Computed values

- cubic CaSiO3 perovskite (Pm-3m): rVV10 calculated largest energy gap near the Fermi level 3.882 eV, calculated ε(lowest unoccupied) − ε(highest occupied) 3.882 eV
- Cu2ZnSiS4 (Pmn21), B substituting for Zn, 1 in 4: HSE06 calculated largest energy gap near the Fermi level 1.870 eV, calculated ε(lowest unoccupied) − ε(highest occupied) 0.000 eV [measured: undoped Cu2ZnSiS4 (orthorhombic, wurtzite-derived, Pmn21): band gap = 3.04 eV]
- HgZn₃S₃Se (No. 160), neutral selenium-site vacancy (VSe) (next to 4 Zn), 48-atom supercell: HSE06 calculated largest energy gap near the Fermi level 1.581 eV, calculated ε(lowest unoccupied) − ε(highest occupied) 1.581 eV
- BaYAgS₂Se (No. 63), neutral selenium-site vacancy (VSe), 36-atom supercell: DD-RSH-CAM calculated largest energy gap near the Fermi level 2.114 eV, calculated ε(lowest unoccupied) − ε(highest occupied) 2.114 eV
- Mg2SnSiN4 (P2221), P substituting for N (next to 2 Si), 12.5% P: PBEsol calculated largest energy gap near the Fermi level 0.678 eV, calculated ε(lowest unoccupied) − ε(highest occupied) 0.678 eV
- CsPb₂F₅ (No. 139), neutral oxygen in an interstitial position (Oᵢ), 32-atom supercell: DD-r2SCANH calculated largest energy gap near the Fermi level 4.886 eV, calculated ε(lowest unoccupied) − ε(highest occupied) 4.886 eV
- Al₃PO₇ (No. 160), neutral aluminum-site vacancy (VAl), 33-atom supercell: HSE06 calculated largest energy gap near the Fermi level 4.567 eV, calculated ε(lowest unoccupied) − ε(highest occupied) 2.019 eV, total magnetization of the cell 3 μ_B, largest atomic spin magnetic moment 0.692 μ_B
- Ni3V2O8 (Cmce): r2SCAN calculated largest energy gap near the Fermi level 1.708 eV, calculated ε(lowest unoccupied) − ε(highest occupied) 1.708 eV [measured: band gap = 2.35 eV (Kagome staircase, commensurate antiferromagnetic state, single crystal, 1.6 K, optical absorption)]